Calculated properties

* RbAuO (space group I4/mmm): HSE06@PBE calculated band gap E$_g$ 2.85 eV
* PtTe$_2$, thin (10$\bar{1}$0)-oriented layer, about 14 Å thick, with S for the outermost Te: DFT (PBEsol) calculated band gap E$_g$ 0.00 eV
* ordered Mg$_{0.5}$Hg$_{0.5}$S (space group R3m): HSE06@PBE calculated band gap E$_g$ 1.61 eV
* MoSSe (space group Pm), sheet, 1 layer: HSE06@PBE calculated band gap E$_g$ 2.25 eV [experimental value: MoSSe (P3m1): band gap 1.96 eV (film, 1 layer, 13 K, scanning tunnelling spectroscopy)]
* InAs (space group Pa-3), (001) surface, 3.7 Å film: r2SCAN meta-GGA calculated band gap E$_g$ 1.98 eV [experimental value: bulk InAs (F-43m): band gap 0.35 eV (298 K)]
* Ta3Nb3Fe7 (space group R3m): r2SCAN meta-GGA calculated band gap E$_g$ 0.00 eV
* In2CS (space group R3m): HSE06 hybrid DFT calculated band gap E$_g$ 0.30 eV
* w-AlN: HSE06@PBE calculated band gap E$_g$ 5.47 eV [experimental value: band gap 6.0 eV (wurtzite, 300 K)]
* MoSTe, 2D sheet: HSE06@PBE calculated band gap E$_g$ 1.54 eV
* CsCl-type ScAg: DFT-LDA calculated band gap E$_g$ 0.00 eV
* Bi$_2$Te$_3$ (space group R$\bar{3}$m), 2D sheet, 1 layer: vdW-DF-cx calculated band gap E$_g$ 1.15 eV [experimental value: Bi2Te3 (rhombohedral tetradymite, R-3m): band gap 0.14 eV (film, 10 layers, 300 K, ARPES)]
* rubidium strontium chloride RbSrCl3 (space group Cmcm): DFT (PBE) calculated band gap E$_g$ 5.16 eV
* half-Heusler HfNiSi: r2SCAN meta-GGA calculated band gap E$_g$ 0.80 eV
* Li$_4$Ta$_3$NbO$_{12}$ (space group R3): DFT (PBEsol) calculated band gap E$_g$ 3.58 eV [experimental value: LiNb0.25Ta0.75O3 (alloy, R3c): band gap 4.18 eV (diffuse reflectance)]
* InGa2Al2Sb5 (space group R3m), (11-20) surface, 6.6 Å film: r2SCAN0+D4 (remark: doubtful: the step to a band edge, which was taken from another method's bands, may not hold here) calculated band gap E$_g$ 1.17 eV
* α-quartz SiO$_2$(0001) (space group P3$_2$21), 9.1 Å film: PBEsol+D3(BJ) calculated band gap E$_g$ 3.87 eV [experimental value: bulk SiO2 (quartz, P3121): band gap 9.0 eV (approximate)]
* PtNiSn$_2$(010) (space group Pnnm), 7.1 Å film: DFT (PBE) calculated band gap E$_g$ 0.00 eV
* ordered Ge$_{0.75}$Si$_{0.25}$(100) (space group P$\bar{4}$m2), 5.9 Å film, hydrogen-capped: HSE03 calculated band gap E$_g$ 1.98 eV
* TaWMo(100) (space group I4mm), 7.9 Å film: DFT (PBE) calculated band gap E$_g$ 0.00 eV
* W2MoCrN4 (space group Cm), (010) surface, 7.1 Å film: DFT (PBE) calculated band gap E$_g$ 0.00 eV
* LuNi$_2$Ge$_2$(100) (space group I4/mmm), 4.0 Å film: r2SCAN meta-GGA calculated band gap E$_g$ 0.00 eV
* 1T-HfSe2 (space group P-3m1), sheet, 3 layers: HSE06@PBE calculated band gap E$_g$ 1.15 eV [experimental value: bulk HfSe2 (P-3m1): band gap 1.13 eV]
* rock-salt SrO: HSE06@PBE calculated band gap E$_g$ 5.02 eV [experimental value: band gap 5.8 eV]
* Nb$_2$O$_5$(010) (space group Pmmn), 19.3 Å film: DFT (PBE) calculated band gap E$_g$ 1.07 eV [experimental value: Nb2O5 (phase not stated): band gap 3.4 eV (n-type)]
* zinc-blende BN(110), 16.7 Å film: r2SCAN meta-GGA calculated band gap E$_g$ 3.12 eV [experimental value: bulk BN (cubic, F-43m): band gap 6.5 eV]
* Sr$_2$HfZrS$_6$ (space group I4/m): DFT-LDA calculated band gap E$_g$ 0.81 eV
* ordered Hf$_{0.5}$Zr$_{0.5}$O$_2$ (space group P2$_1$/c): HSE06@PBE calculated band gap E$_g$ 5.69 eV
* zinc-blende CuCl(110) (space group F$\bar{4}$3m), 7.5 Å film: HSE06 hybrid DFT calculated band gap E$_g$ 3.16 eV [experimental value: bulk CuCl (zincblende, F-43m): band gap 3.42 eV (4 K, exciton absorption series)]
* BAs (space group P6$_3$/mmc), 2D sheet, 1 layer: DFT-LDA calculated band gap E$_g$ 0.75 eV [experimental value: bulk BAs (zincblende, F-43m): band gap 1.83 eV (single crystal, UV-Vis transmission)]
* InAlO3 (space group C2/m): PBE0@PBE calculated band gap E$_g$ 5.03 eV
* MoSe2 (space group P21/m): SCAN calculated band gap E$_g$ 0.00 eV [experimental value: MoSe2 (P63/mmc): band gap 1.11 eV]
* YNbO4 (space group P2/c): HSE06@PBE calculated band gap E$_g$ 5.42 eV [experimental value: YNbO4 (C2/c): band gap 4.1 eV]